Simulation summary

Task: estimate the DFT (r2SCAN) result for 2H-CuInO2 [P63/mmc] (remark: without LO-TO splitting).
Answer: highest zone-center phonon frequency 724 cm⁻¹
As measured, CuInO2 (3-layer polytype, R-3m) has a highest zone-centre phonon of 678 cm⁻¹ (powder, Raman).